Calculated properties

According to PBE+U, LaMnF$_7$ in P2$_1$, No. 4 has a formation enthalpy of -3.42 eV/atom. According to GGA-PBE, cubic CdS in F$\bar{4}$3m, No. 216 has a mean atomic volume of 25.9 A^3/atom. Measurements on it find a volume of 24.81 Å³/atom (diffraction). At the r²SCAN level, rock-salt PbTe (external pressure of 0.5 GPa) shows a mean atomic volume of 34.3 A^3/atom. In experiments on PbTe (Fm-3m) at ambient pressure, the volume is 33.60 Å³/atom (diffraction). At the r²SCAN level, BaP$_2$V$_2$O$_8$ in P$\bar{3}$, No. 147 shows a largest local spin magnetic moment μ$_{spin}$ of 2.630 μ_B. At the PET-MAD-S 1.6+D3(BJ) (machine-learned potential) level, Ba$_3$ZrHf$_2$O$_9$ in P4/mmm, No. 123 (+3% uniaxial strain parallel to [001]) shows a strain energy of 11.08 meV per atom and a σ (uniaxial, tension positive) of 7.745 GPa. According to r²SCAN, BaPbSr$_2$Hf$_4$O$_{12}$ in I4/mmm, No. 139 ((001)-plane biaxial strain: +1%) has a unit-cell parameter a of 5.889 Å, a lattice parameter c of 16.42 Å, a ρ of 8.316 g/cm³, an average nearest-neighbor distance of 2.231 Å, a minimum first-shell distance around O of 2.036 Å and a maximum distance from O to its first-shell neighbors of 2.082 Å. According to GGA-PBEsol, TiNb$_2$N$_3$ in P$\bar{3}$m1, No. 164 has a mean atomic volume of 10.1 A^3/atom. According to PET-OMat-S (machine-learned potential), CoPtNi$_6$ in Fm$\bar{3}$m, No. 225 has a bulk modulus of 199 GPa.